We ran DFT-PBE on HfSiO₄ in F4̄3m, No. 216 and found that its density is 3.207 g cm⁻³, its average nearest-neighbor distance is 1.684 Å, its a-axis length is 8.244 Å and its average distance d_avg from Hf to the 4 nearest atoms is 1.937 Å. Measurements on HfSiO4 (zircon type (hafnon), I41/amd) find a density of 6.97 g/cm³ (synthetic).

We ran DFT-PBEsol on PbSnTeSe in P4/mmm and found that its V/N is 29.9 Å3/atom.

When Hf₂S₂TeSe in P3m1, No. 156 (1 + 1 superlattice) is calculated with DFT (LDA), the density of states within about 0.4 eV of the Fermi energy is 0.172 states/eV per atom.

We ran PET-MAD-S 1.6 (machine-learned potential) on Cd₃ZnS₂Te₂ in Pm, No. 6 and found that its elastic-constant Debye temperature T_D is 193.8 K.

We ran PBE+D3(BJ) on an isolated sheet of NbS₂ (two layers, turned 180°, S over a hollow) and found that its density of states within about 0.2 eV of the Fermi energy is 0.830 states/eV per atom and its interlayer binding energy of the bilayer is 0.572 J/m^2.

We ran PET-MAD-S 1.6 (machine-learned potential) on TaNbC₂ in P6̄m2, No. 187 and found that its shear modulus (VRH average) is 82.86 GPa, its VRH Young's modulus is 221.7 GPa, its c11 is 403.1 GPa, its c12 is 116.5 GPa, its c13 is 114.9 GPa and its c33 is 571.5 GPa.

We ran DFT-PBEsol on In₄AlGaN₆ in Pc, No. 7 (2 + 2 superlattice) and found that its average distance d_avg from Ga to the 4 nearest atoms is 2.032 Å and its average distance d_avg from Al to the 4 nearest atoms is 1.969 Å.

We ran PET-MAD-S 1.6+D3(BJ) (machine-learned potential) on an isolated sheet of Bi₂S₃ (two layers, parallel, S over a deeper S) and found that its interlayer binding energy of the bilayer is 0.329 J/m^2.

We ran DFT-PBE on TaCrP₂ in Imm2, No. 44 and found that its formation enthalpy is -0.60 eV atom⁻¹.

When an isolated sheet of BiSbSe₂Te (two layers, parallel, Se over Se) is calculated with PBE+D3(BJ), the electron affinity χ is 4.69 eV.

When NbO₂F in P4/mmm, No. 123 is calculated with DFT-PBEsol, the formation enthalpy is -2.80 eV atom⁻¹.

We ran MACE-MPA-0 (machine-learned potential) on Hf₂NbWO₈ in P1, No. 1 (1 + 1 superlattice) and found that its V/N is 11.7 Å3/atom.

We ran DFT-PBE on CsSnBrCl₂ in P4/mmm, No. 123 and found that its V/N is 37.3 Å3/atom.

When YNiIr in Pma2, No. 28 (2 + 2 superlattice) is calculated with DFT-PBEsol, the density is 11.65 g cm⁻³, the average nearest-neighbor distance is 2.676 Å, the a-axis length is 5.222 Å, the b-axis lattice constant is 7.249 Å, the c is 5.118 Å and the average distance d_avg from Ir to the 6 nearest atoms is 2.600 Å.

When a sheet of Ga2SeS is calculated with PBE+D3(BJ), the a-axis length is 3.680 Å, the average nearest-neighbor distance is 2.411 Å and the thickness t measured between outermost atomic centres is 4.726 Å.

When BaSrZrTiO₆ in Pm, No. 6 (1 + 1 superlattice) is calculated with DFT-PBEsol (remark: doubtful), the electron effective mass is 0.90 mₑ.

We ran GLLB-SC on GaAlAsP in P-4m2 (2 + 2 superlattice) and found that its directional harmonic mean hole mass ⟨1/m_h*⟩⁻¹ is 0.265 mₑ.

When an isolated sheet of WSeTe (two layers, turned 180°, Te over Se) is calculated with hybrid DFT (HSE06) (remark: doubtful), the ionization potential is 5.66 eV.

When CoRhNi₂Cu₂ in Pmm2, No. 25 (1 + 1 superlattice) is calculated with DFT (LDA), the net magnetic moment μ is 0.54 μ_B/atom.

When Zn3SSeTe in Cm is calculated with vdW-DF-cx (remark: doubtful), the directional harmonic mean hole mass ⟨1/m_h*⟩⁻¹ is 0.246 mₑ.

We ran SevenNet-l3i5 (machine-learned potential) on HfZrSiGeO₈ in P2, No. 3 (2 + 2 superlattice) and found that its formation enthalpy is -2.80 eV atom⁻¹.

We ran PBE+D3(BJ) on an isolated sheet of Ta₂SiS₂ (two layers, parallel, S over S) and found that its density of states within about 0.2 eV of the Fermi energy is 0.345 states/eV per atom and its interlayer binding energy of the bilayer is 0.390 J/m^2.

We ran DFT-PBEsol on cubic SrTiO₃ in Pm3̄m, No. 221 and found that its electron effective mass is 0.55 mₑ. Measurements on it find an electron mass of 1.5 mₑ (a cyclotron mass, at a low temperature, by quantum oscillations, on electron-doped single crystals).

When γ′-Ni₃Ga is calculated with DFT (LDA), the density of states within about 0.4 eV of the Fermi energy is 0.976 states/eV per atom, the spin polarization around the Fermi energy is -29.07 % and the maximum spin magnetic moment on a single atom is 0.245 Bohr magnetons.

We ran DFT-PBE on TiMoSiGe in P6̄m2, No. 187 (4 + 4 superlattice) and found that its formation enthalpy is -0.30 eV atom⁻¹.

When Pb₄C₂SiGe in Pm, No. 6 (1 + 1 superlattice) is calculated with WC, the density of states within about 0.4 eV of the Fermi energy is 0.253 states/eV per atom.

When rutile TiO₂ is calculated with MACE-MPA-0 (machine-learned potential), the V/N is 10.7 Å3/atom. In the lab, it shows a volume of 10.41 Å³/atom (diffraction).

We ran PET-OMat-S (machine-learned potential) on ZrTiSi2 in P21/m (2 + 2 superlattice) and found that its bulk modulus K is 141 GPa.

When Cd2STe in P3m1 is calculated with DFT (LDA), the theoretical E_g is 0.00 eV.

When an isolated sheet of CrSe₂ (two layers, turned 180°, Se over Se) is calculated with PW91, the density of states within about 0.2 eV of the Fermi energy is 0.775 states/eV per atom, the spin polarization around the Fermi energy is 80.18 % and the maximum spin magnetic moment on a single atom is 2.444 Bohr magnetons.

We ran DFT (LDA) on CdZnTeSe in R3m and found that its V/N is 27.4 Å3/atom.

We ran PET-OMat-S (machine-learned potential) on ZrNbHfCN₂ in P4/mmm, No. 123 (1 + 1 superlattice) and found that its formation enthalpy is -1.29 eV atom⁻¹.